{"formula": "Sn3CdPb2Se6", "sg": "C2/m, No. 12", "xc": "MACE-MPA-0 (machine-learned potential)", "remark": "without LO-TO splitting", "highest Γ-point phonon frequency [1/cm]": 145}
{"formula": "PtK2S2", "sg": "Cmc21, No. 36", "case": "at 2 GPa", "xc": "DFT-PBEsol", "remark": "without LO-TO splitting", "highest Γ-point phonon frequency [1/cm]": 363}
{"formula": "In7Sn2", "sg": "P-31m", "case": "-0.8% biaxial strain in the (11-20) plane", "xc": "DFT-r2SCAN", "remark": "without LO-TO splitting", "highest Γ-point phonon frequency [1/cm]": 105}
{"formula": "TiTaCSe2", "sg": "P3m1", "xc": "rVV10", "remark": "without LO-TO splitting", "highest Γ-point phonon frequency [1/cm]": 534}
{"formula": "BaHfPb2O6", "sg": "P4mm", "xc": "DFT-PBEsol", "remark": "without LO-TO splitting", "highest Γ-point phonon frequency [1/cm]": 685}
{"formula": "Cu2SrSiS4", "sg": "I-42m, No. 121", "xc": "HISS", "remark": "without LO-TO splitting", "highest Γ-point phonon frequency [1/cm]": 548}
{"formula": "CrCo5", "sg": "P-62m", "xc": "SevenNet-l3i5 (machine-learned potential)", "remark": "without LO-TO splitting", "highest Γ-point phonon frequency [1/cm]": 308}
{"formula": "TiScBa2O6", "sg": "Fm-3m, No. 225", "xc": "DFT-r2SCAN", "remark": "without LO-TO splitting", "highest Γ-point phonon frequency [1/cm]": 729}
{"formula": "Mg2AuGaSe4", "sg": "I-42m", "xc": "DFT-PBEsol", "remark": "without LO-TO splitting", "highest Γ-point phonon frequency [1/cm]": 281}
{"formula": "AlGa3P2As2", "sg": "Fmm2, No. 42", "case": "[010], [001] shear strain component = +5.4%", "xc": "DFT-r2SCAN", "remark": "without LO-TO splitting", "highest Γ-point phonon frequency [1/cm]": 428}
{"formula": "ZrZnCu2Se4", "sg": "I-42m, No. 121", "xc": "DFT-r2SCAN", "remark": "without LO-TO splitting", "highest Γ-point phonon frequency [1/cm]": 262}
{"formula": "BiInK2Cl6", "sg": "R3, No. 146", "xc": "DFT-PBEsol", "remark": "without LO-TO splitting", "highest Γ-point phonon frequency [1/cm]": 237}
{"formula": "PdNb2Si2", "sg": "Immm, No. 71", "xc": "DFT-PBEsol", "remark": "without LO-TO splitting", "highest Γ-point phonon frequency [1/cm]": 494}
{"formula": "NbTaHfC2", "sg": "Imm2, No. 44", "case": "-2% biaxial strain parallel to (001)", "xc": "DFT-PBEsol", "remark": "without LO-TO splitting", "highest Γ-point phonon frequency [1/cm]": 700}
{"formula": "CdSnSeTe", "sg": "Pm, No. 6", "case": "cell parameters taken from SnGeSeTe", "xc": "DFT-r2SCAN", "remark": "without LO-TO splitting", "highest Γ-point phonon frequency [1/cm]": 135}
{"formula": "B4Al2PSb5", "sg": "P3m1", "xc": "DFT-r2SCAN", "remark": "without LO-TO splitting", "highest Γ-point phonon frequency [1/cm]": 648}
{"formula": "strontium molybdate (SrMoO4)", "sg": "C2/c, No. 15", "case": "cell parameters taken from HgMoO4", "xc": "DFT-r2SCAN", "remark": "without LO-TO splitting", "highest Γ-point phonon frequency [1/cm]": 893, "observed": "unstrained SrMoO4 (I41/a): highest zone-centre phonon 888 cm⁻¹ (spontaneous Raman)"}
{"formula": "Ge4S2Se5Te", "sg": "P3m1, No. 156", "xc": "r²SCAN+D3(BJ)", "remark": "without LO-TO splitting", "highest Γ-point phonon frequency [1/cm]": 361}
{"formula": "AsCrF6", "sg": "R-3, No. 148", "xc": "PET-OMat-S (machine-learned potential)", "remark": "without LO-TO splitting", "highest Γ-point phonon frequency [1/cm]": 553}
{"formula": "Sr2Rh", "sg": "Fm-3m", "xc": "DFT-PBEsol", "remark": "without LO-TO splitting", "highest Γ-point phonon frequency [1/cm]": 127}
{"formula": "AuRb4I3", "sg": "Cmmm, No. 65", "case": "at 6 GPa", "xc": "DFT-PBEsol", "remark": "without LO-TO splitting", "highest Γ-point phonon frequency [1/cm]": 154}
{"formula": "Nb4Al", "sg": "C2/m, No. 12", "xc": "DFT-HSE06", "remark": "without LO-TO splitting", "highest Γ-point phonon frequency [1/cm]": 280}
{"formula": "hexagonal Ac2O3", "sg": "P-3m1", "case": "at 8 GPa", "xc": "DFT-r2SCAN", "remark": "without LO-TO splitting", "highest Γ-point phonon frequency [1/cm]": 441}
{"formula": "SnCuAuMg", "sg": "F-43m, No. 216", "xc": "rev-vdW-DF2", "remark": "without LO-TO splitting", "highest Γ-point phonon frequency [1/cm]": 198}
{"formula": "Al3N2As", "sg": "P3m1, No. 156", "case": "cell parameters taken from Ga3N2As", "xc": "MACE-MPA-0 (machine-learned potential)", "remark": "without LO-TO splitting", "highest Γ-point phonon frequency [1/cm]": 738}
{"formula": "AlWTaTi", "sg": "F-43m, No. 216", "xc": "PET-MAD-S 1.6 (machine-learned potential)", "remark": "without LO-TO splitting", "highest Γ-point phonon frequency [1/cm]": 305}
{"formula": "LaPtBiO6", "sg": "P312", "xc": "MACE-MPA-0 (machine-learned potential)", "remark": "without LO-TO splitting", "highest Γ-point phonon frequency [1/cm]": 574}
{"formula": "Au2SrBaP2", "sg": "P-3m1, No. 164", "xc": "DFT-r2SCAN", "remark": "without LO-TO splitting", "highest Γ-point phonon frequency [1/cm]": 193}
{"formula": "CsK3Au2P2", "sg": "Pm", "xc": "DFT-PBEsol", "remark": "without LO-TO splitting", "highest Γ-point phonon frequency [1/cm]": 316}
{"formula": "Ca2MgF6", "sg": "P-31m, No. 162", "case": "+3% [0001] uniaxial strain, lateral dimensions fixed", "xc": "DFT-r2SCAN", "remark": "without LO-TO splitting", "highest Γ-point phonon frequency [1/cm]": 420}
{"formula": "BiRuNb", "sg": "F-43m, No. 216", "xc": "PET-MAD-S 1.6 (machine-learned potential)", "remark": "without LO-TO splitting", "highest Γ-point phonon frequency [1/cm]": 214}
{"formula": "Sn8PtHg3", "sg": "Pm-3m, No. 221", "case": "cell parameters taken from Zn3PtSn8", "xc": "DFT-r2SCAN", "remark": "without LO-TO splitting", "highest Γ-point phonon frequency [1/cm]": 159}